Compound	Space group	Functional	Result	experimental value
cadmium(II) oxide (CdO)	P6₃/mmc	r2SCAN+rVV10	bulk modulus 124 GPa	CdO (Fm-3m): bulk modulus 140 GPa
ZrBi	Cmcm	DFT (PBE)	volume 25.5 Å³ per atom	volume 24.80 Å³/atom (293 K, diffraction)
TiNbC2	P63/mmc	DFT (r2SCAN)	volume 10.8 Å³ per atom	-
Ca₂YF₇	P1̄	DFT (PBEsol)	formation energy -4.00 eV per atom	-
InAsF6	R-3	hybrid DFT (HSE06)	calculated least direct gap 4.76 eV	-
LaIr₃	R3̄m	DFT (PBE)	shear modulus 42 GPa; Young's modulus 117 GPa	-
RbAu	Fm-3m	r2SCAN+rVV10	density 5.85 g/cm³; energy above competing phases 111 meV/atom; cohesive energy 2.47 eV/atom	RbAu (CsCl type, Pm-3m): density 6.78 g/cm³
HfWO₅	P1̄	DFT (PBE)	formation energy -2.68 eV per atom	-
TlAgHgTeSe	Pnma	r2SCAN+rVV10	bulk modulus 30 GPa	-
Cs₄IO(IO₃)₃	P1	r2SCAN+rVV10	net magnetic moment 0.00 μB per atom	-
Ni₆Mn₃Se₄S₄	R3m	DFT (PBE)	shear modulus 47 GPa; Young's modulus 120 GPa	-
RbCaScF6	Ima2	DFT (r2SCAN)	formation energy -3.96 eV per atom	-
Ca2CuFeO4	Imma	r2SCAN+rVV10	density 3.98 g/cm³; cohesive energy 5.27 eV/atom	-
bismuth manganite (BiMnO₃)	Pna2₁	DFT (r2SCAN)	largest atomic moment 3.41 μB; magnetisation 0.77 T; size of the spin polarisation at Fermi level 100 %; lead of parallel spins over the best other order 68.9 meV per magnetic atom	BiMnO3 (monoclinic perovskite, C2): ordered moment 3.2 μB (for Mn, 20 K, neutron powder diffraction); BiMnO3 (monoclinic perovskite, C2/c): saturation moment per atom 0.72 μB
Tm₂NiGe₆	Amm2	DFT (PBE)	formation energy -0.49 eV per atom	-
Ag3AuP6	P-1	DFT (r2SCAN)	formation energy -0.08 eV per atom	-